DFT results

Compound & Space group & System & Method & Remark & Highest optical phonon frequency at Γ [cm^-1] & experiment \\
\hline
CrMoN$_{2}$ & R$\bar{3}$m & - & SevenNet-l3i5 (machine-learned potential) & not the ground state; doubtful: it relaxed to a cell whose proportions differ from the given one's by over 8%; without LO-TO splitting & 639 & - \\
MgZrAgTl & F-43m & - & DFT (PBEsol) & without LO-TO splitting & 236 & - \\
NiAs-type AuSn & - & - & DFT (PBE) & without LO-TO splitting & 145 & - \\
ordered AlSb$_{0.75}$As$_{0.25}$ & P$\bar{4}$3m & - & PET-OMAD-S (machine-learned potential) & without LO-TO splitting & 350 & - \\
GaBP$_{2}$ & P$\bar{4}$m2 & cell parameters taken from InBP$_{2}$ & SevenNet-0 (machine-learned potential) & without LO-TO splitting & 570 & - \\
HfZrSnS$_{6}$ & P3m1 & - & PET-OMat-S+D3(BJ) (machine-learned potential) & without LO-TO splitting & 361 & - \\
HfSSe & P3m1 & - & PBE+D3(BJ) & without LO-TO splitting & 304 & - \\
cuprite Cu$_{2}$O & - & under biaxial strain of +2.4% in the (111) plane, other dimensions fixed & DFT (PBEsol) & without LO-TO splitting & 609 & unstrained Cu2O (cuprite, Pn-3m): highest zone-centre phonon = 605 cm⁻¹ (single crystal, infrared reflectance with Kramers-Kronig transformation) \\
ordered GaP$_{0.5}$As$_{0.5}$ & P3m1 & cell parameters taken from In$_{2}$PAs & GFN1-xTB (tight binding) & without LO-TO splitting & 228 & - \\
ordered In$_{0.5}$Ga$_{0.5}$As & P$\bar{4}$m2 & cell parameters taken from InGaSb$_{2}$ & PET-MAD-S 1.6 (machine-learned potential) & without LO-TO splitting & 190 & - \\
LaScAl$_{2}$O$_{6}$ & I$\bar{4}$2m & - & CHGNet 0.3.0 (machine-learned potential) & without LO-TO splitting & 737 & - \\
Hf$_{3}$Co$_{3}$GeSi$_{2}$ & P$\bar{6}$2m & - & SevenNet-0 (machine-learned potential) & without LO-TO splitting & 325 & - \\
Al$_{2}$CO & P$\bar{6}$m2 & at 3 GPa & SevenNet-0+D3(BJ) (machine-learned potential) & without LO-TO splitting & 763 & - \\
SnGeSSe3 & - & sheet & r2SCAN meta-GGA & without LO-TO splitting & 327 & - \\
orthorhombic GeS & Pnma & +1.2% biaxial strain in the (100) plane & DFT-LDA & without LO-TO splitting & 309 & - \\
Zr$_{2}$N$_{2}$O & P2$_{1}$/m & (001) biaxial strain, ε = +3% & DFT (PBE) & without LO-TO splitting & 646 & - \\